DFT results

D022 Pd3In / r²SCAN / total magnetic moment per atom: 0.00 μB/atom
Mn3Fe3Si2 (R3m) / r²SCAN / E_f: -0.20 eV/atom
Nb5S4 (I4/m), (110) facet, slab: large / r²SCAN / hydrogen adsorption energy calculated with the r²SCAN functional: -0.14 eV
Rb5YO4 (Pmmn), (101) facet / r²SCAN / ionization energy: 2.58 eV
Cs2SiB4O9 (C2) / HSE / calculated band-gap energy: 6.45 eV
Mn3Pd7 (Cmmm), (511) facet / r²SCAN / surface energy: 1.52 J/m²
K2NiF4-type calcium orthosilicate, nitrogen interstitial defect (N_i) / r2SCAN, against HSE06's band edges / depth of the donor charge transition level from the CBM: 4.64 eV / acceptor ionization energy ΔE_A from the valence band edge: 3.01 eV / depth of the deepest CTL from the closest band edge: 3.01 eV
NaAg2CuTe2 (C2/m) / r²SCAN / minimum anti-site pair energy: -0.20 eV
zirconium orthogermanate (I4_1/a) / r2SCAN, Reuss's bound at 300 K / r2SCAN Reuss-averaged bulk modulus at room temperature: 216.7 GPa; vs measured: bulk modulus 238 GPa (high-pressure angle-dispersive powder X-ray diffraction)
orthorhombic lutetium orthoaluminate / DD-RSH-CAM with spin-orbit coupling / calculated difference between the lowest direct and fundamental band gaps (E_dir − E_g) in DD-RSH-CAM: 0.00 eV
Ba15SrO4F24 (Cm), (20-3) facet / r²SCAN / surface energy: 0.38 J/m²
CdSnF6 (R-3), (01-12) facet / r2SCAN+rVV10 / ionization energy: 10.13 eV
IrBe4Al (F-43m) / G₀W₀@r2SCAN / calculated E_g^G₀W₀: 1.12 eV
Bi2GaSe4 (R-3m) / r2SCAN+rVV10 (remark: the magnetic order is undecided) / total magnetic moment per atom: 0.00 μB/atom
gittinsite (CaZrSi2O7) / r2SCAN+rVV10 / E_f: -3.39 eV/atom
Y2Ni3Zn (R-3m), (20-25) surface, slab: large / RPBE / RPBE-calculated adsorption energy E_ads for COOH: -2.21 eV / RPBE-calculated adsorption energy E_ads for HCOO: -3.31 eV / DFT-RPBE adsorption energy of COOH relative to that of HCOO: 1.107 eV
Ag2Al2SeS3 (C2), cadmium substitutional on aluminum (Cd_Al) / the study of a defect (r2SCAN, against HSE06's band edges) / ΔE_f of the defect at midgap under optimal growth conditions for its formation: 0.72 eV
Tl3GeTe3 (P-1), (01-1) facet / r²SCAN / r2SCAN-calculated energy of nondissociative adsorption of CH4: -0.07 eV
stannite Ag2CdGeSe4 (I-42m) / r2SCAN+rVV10 / crystallographic density D_x: 5.72 g/cm^3 / energy relative to competing phases: 21 meV atom⁻¹ / cohesion energy: 3.15 eV/atom
Zr8Nb7PdC16 (P-1) / r²SCAN / calculated band-gap energy: 0.00 eV
SrLaNi8B2 (P6/mmm), (10-11) facet, nonmagnetic calculation / r²SCAN / surface energy: 1.69 J/m²
Y8MoSi7O28 (Cm) / r2SCAN0 / E_f: -3.47 eV/atom
Rb16CoFe15F48 (Fmmm) / r2SCAN+U / E_f: -2.78 eV/atom
Y2FeCrO6 (P2_1/c) / r2SCAN+U / calculated smallest direct band-gap energy E_g,dir: 1.97 eV